First-principles data

Task: estimate the hybrid DFT (HSE06) result for rhombohedral InGa3S5 (R32).
Answer: calculated lowest direct bandgap 1.96 eV and calculated band gap in the presence of spin-orbit coupling 1.79 eV

Q: What does hybrid DFT (HSE06) give for monoclinic LuMo(PO4)3 (P21/c)?
A: The calculated lowest direct bandgap is 2.99 eV.

Task: estimate the hybrid DFT (HSE06) result for monoclinic CdAl4O7 (C2/c).
Answer: calculated lowest direct bandgap 4.92 eV

Task: estimate the hybrid DFT (HSE06) result for trigonal In9B28N37 (P3).
Answer: calculated lowest direct bandgap 0.66 eV and calculated band gap in the presence of spin-orbit coupling 0.66 eV

Q: What does hybrid DFT (HSE06) give for In2SeS2 (Cm)?
A: The calculated lowest direct bandgap is 1.75 eV and the calculated band gap in the presence of spin-orbit coupling is 1.40 eV.

Task: estimate the HSEsol result for orthorhombic CaHfO3 (Pnma).
Answer: calculated lowest direct bandgap 6.11 eV, density ρ 7.12 g cm⁻³ and energy above the convex hull of competing phases -31 meV per atom

Q: What does hybrid DFT (HSE06) give for BeCN2 (I-4m2)?
A: The calculated lowest direct bandgap is 5.52 eV.

Q: What does hybrid DFT (HSE06) give for tetragonal In2GaBAs4 (I-4)?
A: The calculated lowest direct bandgap is 1.21 eV, the calculated band gap in the presence of spin-orbit coupling is 1.09 eV, the density ρ is 5.63 g cm⁻³ and the energy above the convex hull of competing phases is 111 meV per atom.

Q: What does hybrid DFT (HSE06) give for monoclinic Tl2ThI6 (C2/c)?
A: The calculated lowest direct bandgap is 2.93 eV and the calculated band gap in the presence of spin-orbit coupling is 2.69 eV.

Task: estimate the hybrid DFT (HSE06) result for trigonal LaCrTeO6 (P-31c).
Answer: calculated lowest direct bandgap 4.58 eV

Q: What does HSE06+D3 give for tetragonal SrAgCuSiSe4 (I-4)?
A: The calculated lowest direct bandgap is 1.77 eV, the calculated band gap in the presence of spin-orbit coupling is 1.39 eV, the density ρ is 5.54 g cm⁻³ and the energy above the convex hull of competing phases is 4 meV per atom.

Task: estimate the r²SCAN+U result for cubic Y2Ni2O7 (Fd-3m).
Answer: calculated lowest direct bandgap 1.04 eV

Task: estimate the hybrid DFT (HSE06) result for orthorhombic RbLa2InO5 (Pnma).
Answer: calculated lowest direct bandgap 4.32 eV

Q: What does hybrid DFT (HSE06) give for tetragonal BaBe2As2 (I4/mmm)?
A: The calculated lowest direct bandgap is 0.77 eV and the calculated band gap in the presence of spin-orbit coupling is 0.53 eV.

Q: What does hybrid DFT (HSE06) give for tetragonal LaOI (I4/mmm)?
A: The calculated lowest direct bandgap is 4.80 eV.
Experiment gives LaOI (P4/nmm) an optical gap of 4.82 eV (powder, diffuse reflectance edge).

Q: What does hybrid DFT (HSE06) give for orthorhombic ScVO4 (Pnma)?
A: The calculated lowest direct bandgap is 4.82 eV.
In the lab, ScVO4 (I41/amd) shows an optical gap of 3.49 eV (77 K, lowest band of the luminescence excitation spectrum).

Task: estimate the hybrid DFT (HSE06) result for triclinic Cu2SiSe3 (P1).
Answer: calculated lowest direct bandgap 1.31 eV, calculated band gap in the presence of spin-orbit coupling 1.29 eV, density ρ 5.16 g cm⁻³ and energy above the convex hull of competing phases -16 meV per atom
Measurements on Cu2SiSe3 (β, monoclinic, Cc) find a density of 5.15 g/cm³.

Task: estimate the hybrid DFT (HSE06) result for rhombohedral NaLaTe2 (R-3m).
Answer: calculated lowest direct bandgap 2.81 eV and calculated band gap in the presence of spin-orbit coupling 1.75 eV

Q: What does r²SCANh give for orthorhombic Bi3AlO6 (Cmc21)?
A: The calculated lowest direct bandgap is 4.11 eV, the calculated band gap in the presence of spin-orbit coupling is 3.22 eV, the density ρ is 8.22 g cm⁻³ and the energy above the convex hull of competing phases is 95 meV per atom.

Q: What does hybrid DFT (HSE06) give for MgSiAs2 (Pna21)?
A: The calculated lowest direct bandgap is 2.30 eV.
Experiment gives MgSiAs2 (I-42d) an optical gap of 1.83 eV (at an unstated temperature).

Task: estimate the hybrid DFT (HSE06) result for InO(OH) (Pmn21).
Answer: calculated lowest direct bandgap 3.56 eV, calculated band gap in the presence of spin-orbit coupling 3.56 eV, density ρ 6.12 g cm⁻³ and energy above the convex hull of competing phases 7 meV per atom
Experiment gives it an optical gap of 3.7 eV (at an unstated temperature, by diffuse reflectance, on a powder) and a density of 6.25 g/cm³ (X-ray density).

Task: estimate the HSEsol result for zircon-type ThGeO4.
Answer: calculated lowest direct bandgap 6.01 eV, calculated band gap in the presence of spin-orbit coupling 5.71 eV, density ρ 7.27 g cm⁻³ and energy above the convex hull of competing phases 8 meV per atom
Experimentally, it has a density of 7.08 g/cm³ (zircon (β), directly measured density).

Q: What does r²SCAN+rVV10 give for monoclinic Al2Ge5O13 (C2/c)?
A: The calculated lowest direct bandgap is 3.71 eV.

Q: What does hybrid DFT (HSE06) give for trigonal BiMg2Te2 (P-3m1)?
A: The calculated lowest direct bandgap is 0.27 eV and the calculated band gap in the presence of spin-orbit coupling is 0.15 eV.